r²SCAN+rVV10 run on MnNb₃P₄ (space group P6̄m2, no. 187) finished: cell volume per atom = 15.6 Å³ per atom
r²SCAN run on CaMnSn (space group P6̄2m, no. 189) finished: cell volume per atom = 24.5 Å³ per atom [measured: CaMnSn (P4/nmm): volume = 25.13 Å³/atom (diffraction)]
r²SCAN run on Be₄C₂NSc (space group R3m, no. 160) finished: cell volume per atom = 7.9 Å³ per atom
r²SCAN+U run on CoWO3(BO3) (space group P-3) finished: cell volume per atom = 10.2 Å³ per atom
r²SCAN+rVV10 run on HfMg₄N₄ (space group Pnnm, no. 58) finished: cell volume per atom = 13.0 Å³ per atom
r²SCAN run on Ge₃In₂N₄ (space group P2₁/m, no. 11) finished: cell volume per atom = 15.7 Å³ per atom
r²SCAN run on La2Fe3Sn5 (space group C2/m) finished: cell volume per atom = 22.8 Å³ per atom
r²SCAN run on InTaO (space group R-3m) finished: cell volume per atom = 19.5 Å³ per atom
r²SCAN+rVV10 run on NiSc₂Se₅ (space group Cm, no. 8) finished: cell volume per atom = 21.5 Å³ per atom
r²SCAN+U run on copper pyroarsenate (space group C2/c, no. 15) finished: cell volume per atom = 12.5 Å³ per atom [measured: volume = 12.40 Å³/atom (293 K, diffraction)]
r²SCAN run on AgF₃Rb (space group Pm3̄m, no. 221) finished: cell volume per atom = 16.5 Å³ per atom [measured: AgF3Rb (I4/mcm): volume = 16.94 Å³/atom (diffraction)]
r²SCAN+rVV10 run on Se₅SnWZn (space group P1̄, no. 2) finished: cell volume per atom = 23.7 Å³ per atom
r²SCAN run on Ba₂Ni₁₇ (space group R3̄m, no. 166) finished: cell volume per atom = 13.3 Å³ per atom
r²SCAN+rVV10 run on Fe2RuPdP4 (space group Pm) finished: cell volume per atom = 12.6 Å³ per atom
r²SCAN run on aluminum vanadate (space group Cmcm, no. 63) finished: cell volume per atom = 10.8 Å³ per atom
r²SCAN run on Mg2Sc2O5 (space group P-1) finished: cell volume per atom = 11.2 Å³ per atom
r²SCAN run on AlHfO₆V (space group P2₁/m, no. 11) finished: cell volume per atom = 12.0 Å³ per atom
r²SCAN+rVV10 run on Mg₂(CH₂O₂N)(BO₃) (space group P2₁, no. 4) finished: cell volume per atom = 12.9 Å³ per atom
r²SCAN run on Ga₂S₅SrZn (space group P2₁, no. 4) finished: cell volume per atom = 23.5 Å³ per atom
r²SCAN+rVV10 run on CrCuMgTe₃ (space group P3m1, no. 156) finished: cell volume per atom = 24.0 Å³ per atom
r²SCAN run on Br₃CCs₄N (space group R3m, no. 160) finished: cell volume per atom = 35.8 Å³ per atom
r²SCAN run on MnNiSc₆ (space group P2₁/m, no. 11) finished: cell volume per atom = 21.2 Å³ per atom
r²SCAN run on Ga₈Ho₃InRu₃ (space group Pm3̄m, no. 221) finished: cell volume per atom = 17.4 Å³ per atom
r²SCAN run on AsLa₅Ni₂ (space group P2₁/c, no. 14) finished: cell volume per atom = 27.2 Å³ per atom